compound, space group, system, functional, remark, result, observed
IrAl3, P6_3/mmc, "Co_Al (11-fold site), 4.17% Co doping", DFT-r2SCAN, -, lattice constant a 4.236 Å; lattice constant c 7.798 Å; mean distance from the doped site to its 11 nearest neighbours 2.635 Å; change in volume per atom -0.930 %, -
ScZnIn2, Cmcm, "(001)-oriented surface, thickness t = 9.9 Å", DFT-r2SCAN, -, surface energy 0.85 J/m², -
RbNa5As2, Immm, "(010) surface, 13.4 Å film", DFT-HSE06, -, theoretical band gap 0.58 eV, -
Mo5WGe6Si6, Amm2, -, PET-OMAD-S (machine-learned potential), -, volume 14.1 Å³ per atom, -
RuIr2NiAl4, P4mm, "neutral Ru-on-Ir antisite (14-fold site), 32-atom cell, from the pure elements", DFT-r2SCAN, -, formation energy 0.20 eV, -
HgAl2Se2Te2, C2, -, DFT-HSE06, -, volume 29.5 Å³ per atom, -
SrPtAl2Si, Fmm2, -, DFT-PBEsol, -, density of states within about 0.4 eV of the Fermi level 0.352 states/eV per atom, -
Ca5Ag, C2/m, "(010) surface, 7.7 Å film", DFT-PBEsol, -, theoretical band gap 0.00 eV, -
Ba2Rh, P-3m1, "(11-20)-oriented surface, thickness t = 4.4 Å", DFT-PBEsol, -, theoretical band gap 0.00 eV, -
VTa2NbC4, R-3m, -, PET-MAD-S 1.6 (machine-learned potential), -, volume 10.6 Å³ per atom, -
γ-TeO2, P212121, "(100) surface, 8.6 Å film", HISS, -, theoretical smallest direct gap 4.340 eV, "bulk TeO2 (alpha-TeO2 (paratellurite), P41212): smallest direct gap 3.79 eV (powder, diffuse reflectance spectroscopy)"
Ga8AsSb7, Amm2, "neutral As_Sb (site 3 of 4), 32-site supercell", r2SCANh, -, theoretical widest gap near the Fermi level 0.653 eV; theoretical gap between filled and empty levels 0.653 eV, -
TiW2NbSe8, P-6m2, -, rVV10, -, density of states within about 0.4 eV of the Fermi level 0.393 states/eV per atom, -
Ta4N5, I4/m, -, optPBE-vdW, -, density of states within about 0.4 eV of the Fermi level 0.207 states/eV per atom, -
Pt4CoCuAl6, I4/mmm, -, AM05, doubtful: it includes the strain energy of another functional's geometry, energy of mixing from Pt2CoAl3 and Pt2CuAl3 in the P4/mmm structure 5.120 meV/atom, -
MgCd3SSe3, Cm, -, DFT (LDA), -, theoretical smallest direct gap 0.830 eV, -
Fe7Co, Fmmm, "(110)-oriented surface, thickness t = 5.9 Å", DFT-r2SCAN, -, net magnetic moment 2.74 μB per atom, -
MgY2F8, C2/m, "(001)-oriented surface, thickness t = 12.9 Å", vdW-DF-cx, -, ionization potential 7.77 eV, -
TiRhPdGa, I-4m2, "Pb_Ga, 1-in-8 replacement", DFT-PBEsol, -, density of states within about 0.4 eV of the Fermi level 0.587 states/eV per atom, -
Be4ZnCd3S2Te6, Fmm2, -, PBE0, doubtful: it includes the strain energy of another functional's geometry, energy of mixing from Be2Cd2STe3 and Be2Zn2STe3 in the Pmm2 structure 2.042 meV/atom, -
LiScI4, C2/m, "Te_I (next to 1 Li and 2 Sc), 1-in-24 replacement", HSE06+D3(BJ), doubtful: it includes the strain energy of another functional's geometry, substitution energy 2.18 eV, -
FrNbOBr4, C2, "N substituting for O, 1 in 5", DFT-r2SCAN, -, net spin moment of the cell 1 μB; largest spin moment on one atom 0.490 μB, -
Mg4AgIn5, P4/mmm, "(110)-oriented surface, thickness t = 4.5 Å", DFT (LDA), doubtful: it includes the strain energy of another functional's geometry, surface energy 0.82 J/m², -
SrRhGa3, I4mm, "(100)-oriented surface, thickness t = 13.0 Å", DFT-HSE06, -, theoretical band gap 0.00 eV, -